Crystal	Symmetry	System	Method	Remark	Result	measured
VNbF<sub>6</sub>	I4/mmm	-0.5% uniaxial strain along [110]	PBEsol	-	mean lateral strain ε<sub>lat</sub> 0.033 %	-
SrBr2	Fm-3m	on the lattice of BaBr2	r2SCAN	without LO-TO splitting	highest phonon wavenumber at q = 0 (without LO–TO splitting) 92 cm⁻¹	-
TiVCN	R3m	-	PBEsol	-	electronic density of states near the Fermi level (within about 0.2 eV) 0.410 states/eV per atom; avg. Fermi velocity v<sub>F</sub> 4.386 10⁵ m/s; Drude plasma energy ħω_p averaged over directions 5.108 eV; ab-plane unscreened plasma frequency 5.499 eV; c-axis unscreened plasma energy 4.219 eV; direction-averaged ρλ 9.296 10⁻¹⁶ Ω m²	-
IO2F	Cc	+2% biaxial strain in the (010) plane	r²SCAN+D3(BJ)	doubtful: it relaxed to a cell whose proportions differ from the given one's by over 8%	lowest optical phonon frequency at Γ (imaginary shown as negative) 89.65 cm⁻¹	-
ilmenite NbLiO<sub>3</sub>	-	+1.5% shear strain between [1-100] and [11-20]	PBEsol	-	calculated minimum direct band gap 3.924 eV	unstrained NbLiO3 (R3c): smallest direct gap 4.12 eV (optical absorption)
ordered Sn<sub>0.5</sub>Ge<sub>0.5</sub>	R-3m	-2% biaxial strain in the (0001) plane	LDA	-	electronic density of states near the Fermi level (within about 0.2 eV) 0.182 states/eV per atom; avg. Fermi velocity v<sub>F</sub> 5.913 10⁵ m/s	-
RuZr<sub>2</sub>	I4/mmm	-	PBEsol	without LO-TO splitting	highest phonon wavenumber at q = 0 (without LO–TO splitting) 240 cm⁻¹	-
ordered CaTe<sub>0.25</sub>Se<sub>0.75</sub>	Pm-3m	-	PBEsol	-	enthalpy of formation -1.9 eV/atom	-